Simulation summary

r2SCAN+U and HSE06 run on MnIn2TiO6 (space group R3) finished: static dielectric constant ε0 = 17.7
r2SCAN meta-GGA run on La3CuO2S3 (space group Pnma) finished: static dielectric constant ε0 = 21.3
r2SCAN+U and HSE06 run on cubic perovskite KCoF3 finished: static dielectric constant ε0 = 7.1; vs expt.: static permittivity 7.01 (infrared reflectivity fit)
r2SCAN meta-GGA run on ScInSeS (space group R3m) finished: static dielectric constant ε0 = 37.4